Calculated properties

Cu1 Hg1 O6 Se2 (space group P21/c, no. 14) by r²SCAN+D3 -> formation energy from the elements -0.76 eV per atom
rock-salt MgS (space group Fm-3m, no. 225) by DFT-r2SCAN -> cell volume per atom 17.6 Å^3/atom; vs lab value: volume 17.61 Å³/atom (diffraction)
rock-salt PbTe (space group Fm-3m, no. 225) by AM05 -> a 6.467 angstrom; vs lab value: a = 6.462 Å (rocksalt, 300 K)
ZnTa2O6 (space group P42/mnm) by DFT-PBE -> electronic dielectric constant 5.56
skutterudite LaOs4Sb12 by revPBE -> formation energy from the elements -0.17 eV per atom
D03 Fe3Si by PBE+D3 -> C33 302 GPa, C44 162 GPa, C66 162 GPa; vs lab value: C44 135.55 GPa (DO3)
C15 LaRh2 (space group Fd-3m) by B3LYP -> net magnetic moment μ 0.00 μ_B/atom
monoclinic Cu2GeS3, single point on the r2SCAN geometry by r²SCAN0 -> calculated bandgap energy 2.04 eV; vs lab value: band gap 1.59 eV (exciton photoluminescence)
PdTe2 (space group P-3m1) by r²SCAN+D3 -> cell volume per atom 24.3 Å^3/atom; vs lab value: volume 23.90 Å³/atom (113 K, diffraction)
Cs2CuCl4 (space group Pnma) by r²SCAN+D4 -> C33 26.5 GPa, C44 2.2 GPa, C66 4.4 GPa
N1 Tb1 (space group Fm-3m, no. 225) by DFT-r2SCAN -> cell volume per atom 15.0 Å^3/atom; vs lab value: volume 15.01 Å³/atom (diffraction)
Cs3Sb2I9 (space group P-3m1) by DFT-PBE -> a 8.672 angstrom, cell length c 10.659 angstrom; vs lab value: a = 8.407, c = 10.399 Å (layered polymorph, 300 K, powder XRD)
B4 Mg1 (space group Pnma, no. 62) by r²SCAN+rVV10 -> a 5.472 angstrom, cell parameter along the b axis 4.378 angstrom, cell length c 7.396 angstrom; vs lab value: a = 5.464, b = 4.428, c = 7.472 Å (diffraction, on the paper's own axes)
Ag1 Zr2 (space group I4/mmm, no. 139) by DFT-PBE -> formation energy from the elements -0.12 eV per atom
D022 VNi3 by PBE+D3 -> formation energy from the elements -0.26 eV per atom
RuB2-type OsB2 by r²SCANh -> bulk modulus 333 GPa; vs lab value: bulk modulus 343 GPa (equation of state)
paratellurite (TeO2), single point on the r2SCAN geometry by r²SCAN's gap plus its shift to 300 K, by r²SCAN's harmonic phonons, and in part a learned potential's expansion of a structure that it relaxed and DFT didn't -> calculated bandgap energy 2.85 eV; vs lab value: band gap 3.69 eV (powder, 295 K, diffuse reflectance)
Co2B (space group I4/mcm) by DFT-r2SCAN -> a 4.927 angstrom, cell length c 4.268 angstrom; vs lab value: a = 5.015, c = 4.22 Å (tetragonal)
Ti2AlC MAX phase by LAK (remark: without LO-TO splitting) -> ω_max(Γ) 653 cm^-1
Nb3Se5Cl7 (space group P21/m) by BEEF-vdW -> cell volume per atom 28.6 Å^3/atom; vs lab value: volume 24.81 Å³/atom (diffraction)
ceria (CeO2) by PBEsol, at 300 K with vibrations, on the crystal relaxed again in that -> cell volume per atom 13.3 Å^3/atom; vs lab value: volume 13.20 Å³/atom (diffraction)
Ba(N3)2 (space group P21/m), on the r2SCAN+rVV10 structure by DFT-r2SCAN -> electronic dielectric constant 2.98
o-SiP by vdW-DF2 -> formation energy from the elements -0.14 eV per atom; vs lab value: formation enthalpy -62 kJ/mol (298 K, relative to white phosphorus)
L12 ScRh3 by r²SCAN+D3 -> net magnetic moment μ 0.00 μ_B/atom